First-principles data

compound  symmetry  case  expt.  method  remark  result
zirconium tin platinum selenide ZrSnPtSe6  R3, rhombohedral  at 1 GPa  -  r2SCAN+D3(BJ)  -  calculated direct band gap 1.194 eV
intermetallic MnPd11  Immm, orthorhombic  no spin  -  mBEEF  -  calculated bandgap 0.00 eV
silver copper aluminum sulfide AgCuAl2S4  I-42m, tetragonal  +0.5% biaxial strain in the (001) plane  -  HSE06  -  calculated direct band gap 2.598 eV; hole effective mass m_h* harmonically averaged over directions 0.649 m0; energy relative to the unstrained structure 0.239 meV per atom; direction-averaged in-plane stress σ_ip (positive for tension) 0.467 GPa
InAlS2  I-42d  -  -  RPA@r2SCAN  -  structural energy difference relative to the I4/mcm form 91.28 meV per atom
zirconium tantalum platinum germanide ZrTa3Pt2Ge4  P1, triclinic  P1 order with 44% unlike pairs  -  r2SCAN+D3(BJ)-ATM  doubtful: it includes the strain energy of another functional's geometry  energy difference ΔE with respect to the Cm ordered configuration -2.986 meV per atom
intermetallic CoCu4  P4_2/m, tetragonal  -  -  EAM (force field)  -  G_VRH 53.78 GPa; VRH-averaged elastic modulus E 142.0 GPa; C11 190.5 GPa; C12 94.12 GPa; C13 112.8 GPa; C33 166.6 GPa
Cs4Ag2AsSb  Amm2, orthorhombic  -  -  vdW-DF-cx  -  average electron effective mass 0.28 m0
manganese monoboride  Cmcm, orthorhombic  +1.6% biaxial strain in the (010) plane  unstrained MnB (Cmcm): saturation moment per atom 0.77 μB (10 K, vibrating-sample magnetometry)  LDA  doubtful: the pseudopotential, basis or grid may have caused an error  net magnetic moment μ 0.91 μ_B/atom
Nb5MoRu4  P4/mmm  -  -  PBEsol  -  electronic DOS in a window of about ±0.2 eV centered on the Fermi energy 1.080 states/eV per atom
sodium hydroselenide  P2_1/m, monoclinic  +2.25% shear strain between [001] and [010]  -  TASK  -  average electron effective mass 0.73 m0
O3-NaCoO2  R-3m  -1% uniaxial strain along [1-100]  -  WC  -  calculated bandgap 0.75 eV
intermetallic Rh7Co  Fm-3m, cubic  -  -  PET-OMat-S (machine-learned potential)  not the ground state  cell volume per atom 13.7 A^3/atom
plumbous oxide  Fm-3m, cubic  on the lattice of BaO  unstrained PbO (P4/nmm): smallest direct gap 2.84 eV (300 K, optical absorption)  r²SCAN  -  calculated direct band gap 0.246 eV
tantalum molybdenum nitride Ta3MoN2  P-3m1, trigonal  P-3m1 order with 25% unlike pairs  -  PET-OMAD-S (machine-learned potential)  -  G_VRH 94.60 GPa; VRH-averaged elastic modulus E 254.4 GPa; maximum zone-centre vibrational frequency of the computational cell 585.6 cm-1; energy difference ΔE with respect to the P3m1 ordered configuration 0.003 meV per atom; Poisson's ratio (Voigt–Reuss–Hill average) 0.345; v_L (polycrystal) 5.266 km/s
Ga7N5P2  I-4m2  +2% uniaxial strain along [001]  -  r²SCAN  -  cell volume per atom 13.7 A^3/atom
In5GaAl2N4As4  Pm  on the lattice of In5GaAl2N4P4  -  LDA  -  electronic DOS in a window of about ±0.4 eV centered on the Fermi energy 0.089 states/eV per atom